DFT results

1. GdCo9Ge2 [I41/amd]: PBE+U lattice constant a 9.787 Å, lattice constant c 6.403 Å
2. GaS, 2D sheet: WC lowest optical phonon at the zone centre (negative if imaginary) 67.14 cm⁻¹
3. Ga₂AgFe [Amm2, no. 38]: DFT-PBE density of states within about 0.2 eV of the Fermi level 0.583 states/eV per atom, mean Fermi velocity 3.492 10⁵ m/s, spin polarisation near the Fermi level -53.77 %, largest spin moment on one atom 2.391 μB
4. GaInN₂ [Pmc2₁, no. 26], -1% uniaxial strain along [001]: optB88-vdW theoretical band gap 0.4 eV [lab value: In0.5Ga0.5N (alloy, wurtzite, P63mc): band gap = 1.75 eV (film, 295 K, optical absorption)]
5. TaCu₃As₂I₂ [Cmm2, no. 35]: DFT-PBEsol (remark: without LO-TO splitting) highest zone-center phonon 271 cm-1
6. Ge₂BiGaTe₅ [P3m1, no. 156]: DFT (LDA) formation energy -0.1 eV/atom
7. AlGaNP [P3m1, no. 156]: PET-OMat-S (machine-learned potential) shear modulus (Hill average) 52.72 GPa, Young's modulus (Hill average) 134.2 GPa, elastic constant C11 163.8 GPa, elastic constant C12 54.73 GPa, elastic constant C13 56.04 GPa, elastic constant C33 238.8 GPa
8. ZnO [P42/mnm]: PET-OMAD-S (machine-learned potential) energy relative to the wurtzite structure 31.57 meV/atom
9. Cd₄Ag₅Mg [P4/mmm, no. 123], -3% biaxial strain in the (110) plane: DFT-r2SCAN strain normal to the (110) plane 2.149 %
10. In2AuCl3 [P-3m1]: DFT-PBEsol volume 26 Å³/atom
11. NbTaScYO₈ [P2, no. 3]: DFT-r2SCAN theoretical smallest direct gap 4.368 eV
12. SiO2 [P6222], +3% biaxial strain in the (10-10) plane: GW (G0W0@PBE) theoretical band gap 8.4 eV [lab value: unstrained SiO2 (phase not stated): band gap = 9.0 eV (indirect)]
13. KScO2 [R-3m]: GW (G0W0@PBE) theoretical band gap 5.8 eV
14. GaAlP₂ [P4̄m2, no. 115]: DFT-PBEsol lattice constant a 3.859 Å, lattice constant c 16.34 Å, density 3.247 g/cm³, mean distance to the nearest neighbour 2.361 Å, shortest distance from P to its first shell of neighbours 2.357 Å, longest distance from P to its first shell of neighbours 2.367 Å
15. AlInSb₂ [P3m1, no. 156], +1% uniaxial strain along [11-20]: DFT (LDA) volume 31 Å³/atom
16. Al8P7As [Cm]: DFT-PBEsol lattice constant a 13.34 Å, lattice constant b 3.872 Å, lattice constant c 13.41 Å, density 2.469 g/cm³, mean distance to the nearest neighbour 2.319 Å, β of the conventional cell 99.64 °
17. LaLuAl2O6 [R32], -1.2% biaxial strain in the (0001) plane: HSE06@PBE theoretical smallest direct gap 7.003 eV
18. NbInLu₄O₁₀ [Cc, no. 9]: DFT-HSE06 theoretical smallest direct gap 4.540 eV
19. Y₂OTe₂ [P6̄m2, no. 187]: MACE-MPA-0 (machine-learned potential) elastic constant C44 3.44 GPa, Poisson's ratio (Hill average) 0.440, longitudinal speed of sound in a polycrystal 3.299 km/s, transverse speed of sound in a polycrystal 1.077 km/s, elastic Debye temperature 120.5 K
20. orthorhombic GeS, +1% uniaxial strain along [001]: rev-vdW-DF2 hole mass (harmonic mean over directions) 0.466 m_e, energy relative to the unstrained cell 0.096 meV/atom, uniaxial stress, positive in tension 0.221 GPa [lab value: unstrained GeS (orthorhombic layered, Pnma): hole mass = 2.44 m_e (along c, 77 K, ARPES)]
21. Mo₂Se₃Te [P3̄m1, no. 164]: GLLB-SC hole mass (harmonic mean over directions) 1.046 m_e
22. NbHfO₄ [Cmmm, no. 65]: DFT-PBE formation energy -2.9 eV/atom
23. Cd₄Mg₂S₃Se₃ [P3m1, no. 156], on the lattice of Mg2Zn4S3Se3: DFT-r2SCAN theoretical smallest direct gap 1.825 eV
24. ZrS₂, 2D sheet: DFT-PBE electron affinity 5.3 eV